Computed values

When Ba5Al9 (R-3m) is calculated with PBE+D3, the density of states within about 0.4 eV of the Fermi energy is 0.501 states/eV per atom.
When the (010) facet of Ge2 Nb1 Si2 W1 (Cm, No. 8) (thickness t = 6.6 Å) is calculated with DFT (PBEsol), the average distance from each atom to its closest neighbor is 2.564 Å, the slab thickness between the outermost nuclei is 5.047 Å and the shortest interatomic distance is 2.512 Å.
When the (11-20) surface of In2NP (P3m1) (7.6 Å film) is calculated with PBEsol+D3(BJ), the electron affinity χ is 4.51 eV.
When As on the P site (As_P) in niobium phosphide (NbP) (I4_1md, No. 109) (sublattice concentration 1/18) is calculated with DFT (PBE), the calculated E_LUMO − E_HOMO is 0.032 eV.
When Zn on the Ga site (Zn_Ga) in As1 Ga1 In1 Sb1 (Pmm2, No. 25) (sublattice concentration 1/8) is calculated with r2SCAN meta-GGA, the unit-cell parameter a is 4.287 Å, the lattice constant b is 4.327 Å, the cell parameter along the c axis is 6.158 Å, the mean dopant-site bond length (CN = 4) is 2.564 Å and the atomic volume change ΔΩ/Ω0 is -0.468 %.
We ran DFT (PBE) on magnesium antimonate (MgSb2O6) (C2/m, No. 12) and found that its enthalpy of formation is -1.30 eV per atom. Experiment gives MgSb2O6 (bystromite (tetragonal), P42/mnm) a formation enthalpy of -1743 kJ/mol (powder, 298.15 K, high-temperature oxide melt solution calorimetry).
When Ge1 Mo2 Si1 (P2_1, No. 4) is calculated with r2SCAN meta-GGA, the enthalpy of formation is -0.19 eV per atom.
We ran rev-vdW-DF2 on W on the Mo site (W_Mo) in Mo1 Se4 Ta1 (P-6m2, No. 187) (sublattice concentration 1/4) and found that its substitution energy is 0.38 eV.
We ran optB88-vdW on neutral antisite Ta on the W sublattice (Ta_W) in Mo1 P3 Ta1 W1 (P3m1, No. 156) (periodic cell with 24 atoms) and found that its density of states within about 0.4 eV of the Fermi energy is 0.402 states/eV per atom.
When the (11-20) surface of rhombohedral Sb (R-3m) (13.1 Å film) is calculated with PBE+D4 (remark: doubtful: it includes the strain energy of another functional's geometry), the specific surface energy is 0.69 J/m2.
When Hf1 S8 Sn2 Ta1 (P2/m, No. 10) is calculated with PBE+D3(BJ), the enthalpy of formation is -0.92 eV per atom.
When Pb5 Se1 Te4 (R-3m, No. 166) is calculated with DFT (PBE) (remark: doubtful), the electron effective mass m* is 0.13 m₀.